Q: What does PBE0 give for Ba<sub>2</sub>GdInTe<sub>5</sub> (space group Cmc2<sub>1</sub>)?
A: The E<sub>form</sub> is -1.55 eV atom⁻¹.

Task: estimate the r2SCANh result for La4Ni3O10 (space group Cmce).
Answer: volume per atom 12.1 Å³/atom
When it is measured, the volume is 12.16 Å³/atom (diffraction).